DFT results

1. CaMgCu2Ge2 (P4/nmm, tetragonal): r2SCAN electrical resistivity at 300 K 23.6 μΩ cm
2. Co3NiSiP7 (P1, triclinic): r2SCAN calculated smallest valence-to-conduction band separation at the same k-point 0.52 eV
3. HoGaO3 (P63cm): r2SCAN atomic volume 12.1 A^3/atom
4. chalcopyrite CuGaSe2 (I-42d, tetragonal): DD-r²SCANH with spin-orbit coupling offset of the lowest direct gap above the band gap computed with DD-r²SCANH 0.00 eV
5. SbAsO4 (P21/m): r2SCAN m*_DOS,e 2.98 m_e, m*_e along the lightest axis 0.52 m_e, maximum directional electron effective mass 2.63 m_e, energy separation to the next conduction band at the CBM 0.03 eV, hole DOS mass 2.52 m_e, lowest hole effective mass in any crystal direction 0.46 m_e
6. Zn2VPO6 (R3, rhombohedral): r²SCAN+U atomic volume 9.1 A^3/atom
7. Ag2AuI3 (C2, monoclinic): r2SCAN total magnetic moment per atom 0.00 μB/atom
8. Ba2CaUO6 (P21/c), temperature: 300: Boltzmann equation in PET-OMat, on a structure that the potential relaxed and DFT didn't isotropic average of the lattice thermal conductivity κ_l at 300 K from MLP-based BTE calculations 1.53 W m⁻¹ K⁻¹, lattice thermal conductivity (LTC) along the highest-LTC direction, MLFF-based BTE, 300 K 1.72 W m⁻¹ K⁻¹, Boltzmann-transport lattice thermal conductivity κ_l along the poorest-conducting direction at 300 K from a machine-learned force field 1.33 W m⁻¹ K⁻¹, ratio of largest to smallest principal lattice thermal conductivity at 300 K from the phonon Boltzmann equation with a machine-learnt potential 1.29, mean phonon thermal conductivity κ_ph at 300 K for isotopically pure material (Boltzmann transport, machine-learned force field) 1.53 W m⁻¹ K⁻¹, average fractional linewidth Γ/ω at T = 300 K from the phonon BTE with an ML potential 3.9 %
9. KLuMg(CN2)F4 (Pnma, orthorhombic): HSE06 calculated smallest valence-to-conduction band separation at the same k-point 5.84 eV
10. NiAs2 (Fm-3m, cubic), wavelength: 633, thickness: 10: PBEsol minimum plasma energy over polarizations 4.95 eV, spectral reflectance at 633 nm 55 %, negative of the ratio of the real to the imaginary part of the permittivity at 633 nm 0.00, CIE 1976 lightness (L*) 84, red–green coordinate a* -9, b* (yellowness/blueness) 4
11. Nd2Ti2O7 (P21, monoclinic): PBEsol (remark: 4f levels left out) calculated smallest valence-to-conduction band separation at the same k-point 2.93 eV
12. KCu2Te2 (I4/mmm, tetragonal): phonons alone in r²SCAN, at 300 K electron MFP at 300 K from r²SCAN 8.1 nm
13. NaBP2O7 (Pcca, orthorhombic): HSE06 calculated band-gap energy 7.83 eV
14. PdIBr (I41, tetragonal): r²SCAN+rVV10 heat of formation -0.25 eV per atom
15. ThRu2P2 (I4/mmm, tetragonal): r2SCAN total magnetic moment per atom 0.00 μB/atom
16. Li2MgIn (F-43m, cubic): r2SCAN crystal density 3.24 g/cm³, E_compound − E_competing phases -17 meV per atom, cohesive energy E_c 2.11 eV per atom, density of states at the Fermi energy 0.28 per eV per atom
17. Na3BP2 (P21/c, monoclinic): r²SCAN+rVV10 total magnetic moment per atom 0.00 μB/atom
18. β-PbO (Pbcm): r2SCAN atomic volume 20.5 A^3/atom [experiment: volume = 19.30 Å³/atom (diffraction)]
19. Sc2Rh5GaB2 (P4/mbm, tetragonal): r2SCAN atomic volume 13.1 A^3/atom [experiment: volume = 13.06 Å³/atom (diffraction)]
20. Cd3Si8C8 (P3m1, trigonal), wavelength: 450, thickness: 10: PBEsol, for the best-conducting or the mean polarisation (remark: above a zero of ε1 at 1.55 eV that is too damped to count) energy of the first plasmon for the polarisation of highest conductivity or averaged over polarisations 2.67 eV
21. TlBi(IO3)4 (Cc, monoclinic): r²SCAN, of the electrons alone, at long wavelengths optical index n 2.127, refractive index anisotropy (Δn) 0.071
22. SrPdP (P-6m2, hexagonal): PBEsol lowest principal resistivity ρ_min at 300 K (phonon scattering only) 15.10 μΩ cm, maximum-to-minimum directional resistivity ratio 11.73, Ziman resistivity ρ_e-ph at T = 77 K 3.59 μΩ cm, phonon-limited temperature coefficient of resistivity α (300 K) 0.36 % per K, τ_Drude(300 K) 9.3 fs, DFT-PBEsol intraband plasma frequency 4.92 eV
23. RhTe2 (Pnnm, orthorhombic): r2SCAN atomic volume 24.1 A^3/atom [experiment: RhTe2 (Pa-3): volume = 22.27 Å³/atom (diffraction)]
24. ordered Ta0.75Nb0.25C (R-3m, rhombohedral): PBEsol electrical resistivity at 300 K 17.5 μΩ cm